Calculated properties

According to DFT-LDA, a 2D form of antimony telluride (-1% biaxial strain in its plane) has a theoretical Eg^dir of 0.949 eV.
At the HSE06 hybrid DFT level, La4LuSc3O12 (P-1, No. 2) (+1% uniaxial strain along [001]) shows a theoretical Eg^dir of 5.871 eV.
According to WC, GeSi5 (P3m1) has a theoretical Eg^dir of 1.280 eV.
At the PBE0@PBE level, Sr2Ca2As2O (Cmm2, No. 35) (-1% biaxial strain in the (100) plane) shows a theoretical Eg^dir of 2.821 eV.
At the PBE0@PBE level, ZrWO5 (Pm) shows a theoretical Eg^dir of 3.307 eV.
According to HSE06@PBE, K2PbSnO3 (C2, No. 5) (remark: doubtful: the step to a band edge, which was taken from another method's bands, may not hold here) has a theoretical Eg^dir of 1.906 eV.
At the HSE06@PBE level, ZrPCl (P3m1, No. 156) (+0.8% biaxial strain in the (0001) plane) shows a theoretical Eg^dir of 2.818 eV.
According to DFT (PBE), MgGe2HfO5 (P3m1, No. 156) has a theoretical Eg^dir of 0.856 eV.
At the PBE0 level, TiPtSi (F-43m, No. 216) (-0.8% biaxial strain in the (001) plane) shows a theoretical Eg^dir of 3.331 eV.
According to GW (G0W0 from PBE), titanium tetrachloride (P2/c, No. 13) has a theoretical Eg^dir of 4.789 eV.
According to r2SCAN meta-GGA, 1T-hafnium diselenide (P-3m1, No. 164) has a theoretical Eg^dir of 1.688 eV. When it is measured, the smallest direct gap is 2.02 eV (1T, reflectivity).
At the DFT (PBEsol) level, wurtzite silicon carbide (started as wurtzite) shows a theoretical Eg^dir of 3.860 eV. In experiments on SiC (cubic, F-43m), the smallest direct gap is 6.0 eV (300 K).
At the r2SCAN meta-GGA level, wurtzite GaP (P63mc) (+1.2% shear strain between [11-20] and [0001]) shows a theoretical Eg^dir of 1.684 eV. In experiments on GaP (wurtzite, P63mc), the band gap is 2.13 eV (nanostructure, 4 K).
According to GLLB-SC, YScGa2O6 (P2_1/c, No. 14) has a theoretical Eg^dir of 4.614 eV.
According to GW (G0W0 from PBE), rutile TiO2 (P42/mnm) (+1% uniaxial strain along [001]) has a theoretical Eg^dir of 3.172 eV. Experimentally, unstrained TiO2 (rutile, P42/mnm) has a smallest direct gap of 3.2 eV.
At the GW (G0W0 from PBE) level, K4PCl (P-6m2, No. 187) shows a theoretical Eg^dir of 1.223 eV.
At the PBE0@PBE level, Na2BiSbO6 (R3, No. 146) shows a theoretical Eg^dir of 4.011 eV.
At the DFT-LDA level, Mo2SSe2Te (P3m1, No. 156) (at 6 GPa) (remark: doubtful: the gap is so narrow that the bands may be crossed or inverted) shows a theoretical Eg^dir of 1.065 eV.
According to DFT-LDA, B4As3Sb (Cm, No. 8) (-2% biaxial strain in the (001) plane) has a theoretical Eg^dir of 1.252 eV.
At the DFT (PBE) level, Si3GeSn2 (I-4m2, No. 119) (at 2 GPa) shows a theoretical Eg^dir of 0.271 eV.
According to GW (G0W0 from PBEsol), cubic Na3SbSe4 (I-43m) has a theoretical Eg^dir of 2.071 eV.
At the DFT (PBE) level, CaMg2N2 (P-3m1) shows a theoretical Eg^dir of 2.012 eV. Experiment gives it a band gap of 3.2 eV (trigonal P-3m1, powder, 300 K, diffuse reflectance).
At the HSE06 hybrid DFT level, Sc2PbZrO6 (Pmn21) shows a theoretical Eg^dir of 4.335 eV.
At the PBE0 level, wurtzite aluminum antimonide (+1.5% biaxial strain in the (0001) plane, other dimensions held) shows a theoretical Eg^dir of 2.051 eV. When unstrained AlSb (cubic) is measured, the smallest direct gap is 2.3 eV (4.2 K, at the Γ point).
At the HSE06@PBE level, Hf2ZrO6 (P-3m1, No. 164) shows a theoretical Eg^dir of 5.571 eV.
At the HSEsol level, SnPtS4 (C2/m) shows a theoretical Eg^dir of 2.015 eV.
At the HSE06@PBE level, AuAlF4 (Cmmm, No. 65) (on the lattice of AgAlF4) shows a theoretical Eg^dir of 2.336 eV.
At the rev-vdW-DF2 level, La2Ti2O7 (Cmc21) (-0.75% biaxial strain in the (001) plane) shows a theoretical Eg^dir of 3.055 eV. In experiments on unstrained La2Ti2O7 (P21), the optical gap is 4.0 eV.
According to HSE06 hybrid DFT, RbAgSe (I4/mmm, No. 139) has a theoretical Eg^dir of 2.694 eV.
At the HSE06@PBE level, Ba2LaSbO6 (R-3, No. 148) shows a theoretical Eg^dir of 6.041 eV.
According to HSE06@PBE, SnSiS2Se2 (C2) (+3% biaxial strain in the (001) plane) has a theoretical Eg^dir of 2.652 eV.
According to r2SCAN meta-GGA, ordered Mg0.4Zn0.6O (Imm2, No. 44) has a theoretical Eg^dir of 2.115 eV. As measured, Mg0.4Zn0.6O (alloy, wurtzite, P63mc) has an optical gap of 4.35 eV (film, 298 K, approximate, excitonic absorption edge, barrier layers, optical transmittance).